Q: What does r2SCAN give for Mg3Te2S (Cc)?
A: The highest zone-centre vibration of the computed cell is 316.3 cm⁻¹ and the energy of mixing from MgTe and MgS in the F-43m structure is 26.48 meV/atom.

Task: estimate the r²SCAN+D3(BJ) result for Hf3SSe2Te3 (P3m1).
Answer: lowest optical phonon at the zone centre (negative if imaginary) 17.20 cm⁻¹

Q: What does PET-OMAD-S (machine-learned potential) give for Ti2Ta5Mo (I4/mmm)?
A: The bulk modulus is 163 GPa.

Q: What does PBEsol give for ScInAl2N4 (R-3m)?
A: The elastic constant C13 is 93.99 GPa, the elastic constant C33 is 491.9 GPa, the elastic constant C44 is 133.3 GPa, the Poisson's ratio (Hill average) is 0.229, the longitudinal speed of sound in a polycrystal is 8.709 km/s and the transverse speed of sound in a polycrystal is 5.163 km/s.

Task: estimate the PBEsol result for GeSi4C5 (I-4) (remark: without LO-TO splitting).
Answer: top optical phonon 843 cm-1

Task: estimate the HSE06 result for BaCu2 (P6/mmm).
Answer: density of states within about 0.2 eV of the Fermi level 0.421 states/eV per atom, mean Fermi velocity 5.134 10⁵ m/s, shear modulus (Hill average) 18.06 GPa, Young's modulus (Hill average) 46.19 GPa, elastic constant C11 61.54 GPa and elastic constant C12 25.44 GPa

Q: What does LDA give for V6PtIn (Pm-3)?
A: The density of states within about 0.2 eV of the Fermi level is 1.407 states/eV per atom.

Q: What does HSE06 give for chalcopyrite AgInTe2?
A: The calculated band gap is 0.98 eV.
When it is measured, the band gap is 1.04 eV.

Task: estimate the PET-OMat-S (machine-learned potential) result for CaIrSn (P4/nmm) (+1.5% biaxial strain in the (001) plane) (remark: without LO-TO splitting).
Answer: top optical phonon 206 cm-1

Task: estimate the optB88-vdW result for PtSe2 (R-3m) (at 1 GPa).
Answer: volume 22.8 Å³/atom
As measured, PtSe2 (P-3m1) at ambient pressure has a volume of 20.18 Å³/atom (diffraction).

Task: estimate the BEEF-vdW result for CaAg3Zn2 (P6/mmm).
Answer: density of states within about 0.2 eV of the Fermi level 0.332 states/eV per atom

Q: What does PET-MAD-S 1.6 (machine-learned potential) give for CaV2O6 (C2/m)?
A: The volume is 15.4 Å³/atom.